Simulation summary

Q: What does r²SCAN give for Nb2Ru5Ni (Pmmm, orthorhombic)?
A: The E_form is -0.2 eV/atom.

Task: estimate the r²SCAN result for Bi2GeO5 (Cmc21, orthorhombic) (-1.5% biaxial strain parallel to (001)).
Answer: first-shell Ge bond distance (max.) 1.800 angstrom and strain perpendicular to the (001) plane 0.824 %

Task: estimate the PBEsol result for MgGa2Se4 (P-42m) (remark: doubtful).
Answer: static dielectric constant κ 10

Q: What does WC give for TaNbN2 (P-3m1, trigonal)?
A: The atomic volume is 11 Å³ per atom.

As measured, CdSiP2 (I-42d) has a formation enthalpy of -108.8 kJ/mol.
Task: estimate the RPA@r²SCAN result for CdSiP2 (P-4m2).
Answer: E_form -0.2 eV/atom

Task: estimate the HSE06+D3 result for LaF2I (R-3m, rhombohedral) (+3% biaxial strain parallel to (0001)).
Answer: calculated energy gap 5.0 eV

Task: estimate the PET-OMAD-S (machine-learned potential) result for Cd3ZnTe2Se2 (Fmm2) (P1 order with 67% unlike pairs).
Answer: atomic volume 29 Å³ per atom

Task: estimate the HISS result for MgAg2Sn (P4/mmm, tetragonal).
Answer: softest optical mode frequency at q = 0 (negative if unstable) 75.08 1/cm

Q: What does PBEsol give for ScSnO (P4/nmm, tetragonal)?
A: The D(E) averaged from about 0.2 eV below to about 0.2 eV above EF is 0.258 states/eV per atom.

Q: What does r²SCAN0 give for BeZnSe2 (Cm, monoclinic)?
A: The calculated energy gap is 4.5 eV.

Task: estimate the rev-vdW-DF2 result for Hf3TaSe7Te (P3m1).
Answer: density ρ 7.841 g/cm³, nearest-neighbor distance averaged over all atoms 2.673 angstrom, unit-cell edge length a 3.694 angstrom, lattice parameter c 25.03 angstrom and average Ta-site bond length (6 nearest neighbors) 2.726 angstrom

Q: What does PBEsol+DMFT give for Ba2Mn2Rh2As3P (C2, monoclinic) (external pressure of 4.5 GPa)?
A: The largest lasting magnetic moment of any d shell in the paramagnetic regime is 1.092 μ_B, the max. d-shell μ_inst is 2.295 μ_B and the mass enhancement factor is 1.914.

Task: estimate the PBE0@PBE result for Ba3SrNb2O9 (P63/mmc, hexagonal) (+2% biaxial strain parallel to (0001)).
Answer: calculated energy gap 5.9 eV

Q: What does HSE06 give for SrHOF (P63mc, hexagonal)?
A: The me* is 0.50 m_0.

Task: estimate the rSCAN result for hcp Co (P63/mmc) (remark: doubtful: it includes the strain energy of another functional's geometry).
Answer: total-energy difference E − E_Pm-3n -62.79 meV atom⁻¹

Task: estimate the PET-OMAD-S (machine-learned potential) result for BaCuGa2 (Cmcm, orthorhombic).
Answer: E_form -0.4 eV/atom

Q: What does HSE06 give for Mo3InC2 (P63/mmc, hexagonal)?
A: The atomic volume is 13 Å³ per atom.

Task: estimate the r²SCAN result for Cd5HgS5Te (P3m1) (at 8 GPa).
Answer: atomic volume 24 Å³ per atom

Experiment gives GdF3 (Pnma) a saturation moment per atom of 1.75 μB (powder, 2 K, VSM magnetometry).
Q: What does OFR2 give for gadolinium trifluoride (P63/m, hexagonal)?
A: The total magnetic moment per atom is 1.8 μB per atom.

Q: What does LC-ωPBE give for KScSSe (R3m)?
A: The calculated direct gap Eg,dir is 8.418 eV.

Q: What does SevenNet-0 (machine-learned potential) give for Ti2RuNiBi2 (I-42d)?
A: The B0 is 103 GPa.

Task: estimate the BLYP result for Cs2MoF6 (P-3m1, trigonal).
Answer: D(E) averaged from about 0.2 eV below to about 0.2 eV above EF 0.911 states/eV per atom, electron spin polarization in an energy window around EF 100 % and maximum local spin moment 1.630 μ_B

Q: What does PET-OMat-S (machine-learned potential) give for Ni7Si (Fm-3m, cubic)?
A: The atomic volume is 11 Å³ per atom.

Task: estimate the r²SCAN+rVV10 result for Sn2TiTe2Se4 (C2/m, monoclinic) (-1% biaxial strain parallel to (001)).
Answer: D(E) averaged from about 0.2 eV below to about 0.2 eV above EF 0.377 states/eV per atom, strain energy 1.533 meV atom⁻¹ and ⟨σ∥⟩ (tension positive) -0.909 GPa

Q: What does PBEsol give for Sc4IrCo (P4/mmm, tetragonal)?
A: The calculated energy gap is 0.0 eV.

Task: estimate the HISS result for BaCaMnO4 (I4mm) (on the lattice of BaSrMnO4).
Answer: calculated energy gap 2.7 eV

Q: What does PBEsol give for NaLiSc2S4 (P3m1, trigonal) (-3% biaxial strain parallel to (0001))?
A: The me* is 0.68 m_0.

In the lab, TiO2 (P42/mnm) shows a volume of 10.41 Å³/atom (diffraction).
Task: estimate the MACE-MPA-0 (machine-learned potential) result for titania-II (Pbcn, orthorhombic).
Answer: atomic volume 11 Å³ per atom

Task: estimate the HSE06 result for Cs2NaVI6 (P-3m1) (remark: doubtful: the cells may be in different spin or electronic states, so their differences needn't come from the stated change).
Answer: maximum local spin moment 2.025 μ_B

Task: estimate the PBEsol+DMFT result for Ni8Zn (I4/mmm, tetragonal).
Answer: largest lasting magnetic moment of any d shell in the paramagnetic regime 0.275 μ_B, max. d-shell μ_inst 1.023 μ_B and mass enhancement factor 2.137

Task: estimate the MACE-MPA-0 (machine-learned potential) result for NiPdSi (P4/nmm).
Answer: softest optical mode frequency at q = 0 (negative if unstable) 121.8 1/cm

Q: What does HSE06 give for Sb4MnSe8 (R-3m, rhombohedral)?
A: The calculated energy gap is 0.0 eV.